Simulation summary

1. marcasite iron ditelluride: GGA-PBEsol calculated E_gap 0.00 eV; vs measured: band gap 0.35 eV (electrical transport)
2. rubidium titanyl arsenate (RbTiO(AsO4)) (#33): DFT-LDA electronic dielectric constant 3.94
3. Rb2CuCl4 (Cmce): rev-vdW-DF2 calculated E_gap 0.31 eV
4. lanthanum copper oxyselenide (LaCuOSe) (#129): rev-vdW-DF2 average volume per atom 17.9 Å³ per atom; vs measured: volume 18.19 Å³/atom (diffraction)
5. hcp lutetium: GGA-PBEsol magnetic moment 0.00 Bohr magnetons per atom
6. zinc-blende GaSb (F-43m): B3LYP (remark: without LO-TO splitting) highest phonon wavenumber at q = 0 (without LO–TO splitting) 213 cm⁻¹; vs measured: highest zone-centre phonon 226 cm⁻¹ (by Raman scattering, on a bulk sample)
7. tephroite (manganese orthosilicate): vdW-DF-cx unit-cell edge length a 10.473 Å, lattice constant b 6.240 Å, lattice parameter c 4.897 Å; vs measured: a = 10.6, b = 6.258, c = 4.903 Å (diffraction, on the paper's own axes)
8. B11 AuTi: MS2 formation energy -0.49 eV/atom
9. matlockite-type bismuth oxychloride: r²SCAN+D4 (remark: the highest polar mode's) TO(Γ) frequency 487 cm⁻¹
10. LaNi (Cmcm): r²SCAN0 formation energy -0.18 eV/atom; vs measured: formation enthalpy -49.6 kJ/mol (CrB type)
11. C15 Fe2Lu (#227): DFT-LDA average volume per atom 13.7 Å³ per atom
12. alpha-Li2IrO3 (C2/m): vdW-DF-cx formation energy -1.46 eV/atom
13. body-centered cubic niobium: revPBE+D3 rigidity modulus μ of the isotropic aggregate 32.4 GPa, Young's modulus (isotropic average) 91.8 GPa, Poisson's ratio (polycrystalline average) 0.419, elastic modulus C11 274 GPa, elastic modulus C12 145 GPa, elastic modulus C13 145 GPa; vs measured: shear modulus 37.2 GPa (293 K, isotropic aggregate), Young's modulus 104.9 GPa (bcc), Poisson's ratio 0.4 (polycrystal, 295 K), C11 245 GPa (single crystal, 298 K), C12 135 GPa (bcc)
14. BaO11V6 (#194): B3LYP average volume per atom 11.2 Å³ per atom
15. NdIr2 (Fd-3m): r²SCAN+D4 formation energy -0.77 eV/atom; vs measured: formation enthalpy -0.7006 eV/atom (powder, direct synthesis calorimetry)
16. hexagonal close-packed titanium: OFR2 rigidity modulus μ of the isotropic aggregate 56.0 GPa, Young's modulus (isotropic average) 146 GPa, Poisson's ratio (polycrystalline average) 0.300, elastic modulus C11 198 GPa, elastic modulus C12 87.2 GPa, elastic modulus C13 78.4 GPa; vs measured: shear modulus 45.6 GPa (α), Young's modulus 116 GPa (hcp), Poisson's ratio 0.34 (>99% pure), C11 160 GPa (single crystal), C12 92 GPa (α, hexagonal close-packed, single crystal, 298 K, adiabatic), C13 68 GPa (hcp, single crystal, 73 K)
17. perovskite barium zirconium sulfide (#62): PBE0 unit-cell edge length a 7.114 Å, lattice constant b 9.988 Å, lattice parameter c 7.005 Å; vs measured: a = 7.056, b = 9.962, c = 6.996 Å (distorted perovskite (GdFeO3 type), single crystal, 100 K, Pnma setting, single-crystal X-ray diffraction, on the paper's own axes)
18. wurtzite aluminum nitride (#186): r²SCAN+D3 (remark: without LO-TO splitting) highest phonon wavenumber at q = 0 (without LO–TO splitting) 747 cm⁻¹; vs measured: AlN (F-43m): highest zone-centre phonon 646 cm⁻¹ (film, infrared spectroscopic ellipsometry)
19. B2 nitinol: optB88-vdW rigidity modulus μ of the isotropic aggregate 24.4 GPa, Young's modulus (isotropic average) 69.8 GPa, Poisson's ratio (polycrystalline average) 0.430, elastic modulus C11 180 GPa, elastic modulus C12 160 GPa, elastic modulus C13 160 GPa; vs measured: Young's modulus 83 GPa (austenite, approximate), Poisson's ratio 0.33 (austenite), C11 180 GPa (B2), C12 150 GPa (B2); TiNi (phase not stated): shear modulus 27 GPa (parent (austenite) phase)
20. smithsonite (zinc carbonate) (#167): vdW-DF-cx calculated minimum vertical gap between the valence and conduction bands 4.64 eV
21. NaO3Os (#62): revTPSS (remark: in its own antiferromagnetic order) magnetic moment 0.00 Bohr magnetons per atom
22. Pb2Pd (#140): B3LYP Debye temperature 106 K; vs measured: Debye temperature 152 K (calorimetric, low-temperature specific heat)
23. Nb2C (Pnma): GGA-PBEsol average volume per atom 13.8 Å³ per atom
24. tellurantimony (antimony telluride): revPBE (remark: it relaxed far from the starting structure; the highest polar mode's) TO(Γ) frequency 155 cm⁻¹
25. green phase BaCuDy2O5: HSE (remark: of the electrons alone, at long wavelengths) refr. index 2.05, Δn 0.0570
26. spinel Cr2Se4Zn: r²SCAN average volume per atom 20.9 Å³ per atom
27. Tl2Hg3Se4 (C2/c), on the r2SCAN+rVV10 structure: G0W0@r²SCAN, plus r²SCAN's shift by spin-orbit coupling calculated E_gap 1.90 eV; vs measured: optical gap 1.57 eV (at an unstated temperature)
28. natisite-type GeLi2O5Ti, on the r2SCAN structure: r²SCAN with independent particles and HSE06's gap, at long wavelengths refr. index 1.83, Δn 0.0806
29. CaN2Zn2 (#164): revPBE+D3 unit-cell edge length a 3.426 Å, lattice parameter c 5.938 Å; vs measured: a = 3.464, c = 6.01 Å (powder X-ray diffraction)
30. chromium(III) oxychloride (CrOCl) (#59): optB86b-vdW, Reuss's bound, as under hydrostatic pressure bulk modulus B_0 28 GPa; vs measured: bulk modulus 29 GPa (orthorhombic FeOCl-type layered ambient phase, single crystal, single-crystal x-ray diffraction in diamond anvil cell)
31. manganese aluminate spinel (#227): PBE+D3 (remark: D3 may have made this false) formation energy -2.63 eV/atom; vs measured: formation enthalpy -2104.6 kJ/mol (298 K)
32. trirutile nickel tantalate: r²SCAN+U, corrected for spin-orbit coupling formation energy -2.79 eV/atom